DFT results

## BeZn2F6 [C222]
r2SCAN meta-GGA results
formation enthalpy: -2.76 eV/atom

## Sb2Cl3I3 [P31m]
PBE+D3(BJ) results
remark: doubtful
reciprocal of the direction-averaged inverse hole effective mass: 1.687 m0

## C14 ZrMn2 [P63/mmc]
DFT (PBEsol) results
lattice parameter along the a axis: 4.857 Å
c: 8.094 Å
ρ_calc: 8.079 g/cm³
mean distance to the closest neighbouring atom: 2.555 Å
avg. distance from Zr to its 16 NNs: 2.897 Å
measured: a = 5.039, c = 8.279 Å (MgZn2 type (C14))

## hexagonal Na3P [P63/mmc]
HSE06 hybrid DFT results
computed largest eigenvalue gap in the neighborhood of the Fermi level: 1.143 eV
computed electronic gap between occupied and empty levels: 1.143 eV

## MoWIr2O8 [P-1]
DFT (PBEsol) results
magnetic moment: 0.10 μB/atom

## GeSnO4(010) slab [Cmmm], 6.6 Å thick layer
DFT (PBEsol) results
mean distance to the closest neighbouring atom: 1.924 Å
film thickness measured between the outermost atomic centers: 6.035 Å
closest atom–atom distance: 1.838 Å

## AlInN2 [Pmc21]
HSE06@PBE results
computed E_gap: 2.47 eV
measured: Al0.5In0.5N (alloy, wurtzite, P63mc): optical gap = 2.56 eV (film, sputtered on sapphire, degenerate n-type 10^20-10^21 cm-3, Burstein-Moss shifted)

## sodalite-type Ca4Al6O13
SevenNet-l3i5 (machine-learned potential) results
average volume per atom: 15.2 A^3/atom
measured: volume = 15.12 Å³/atom (diffraction)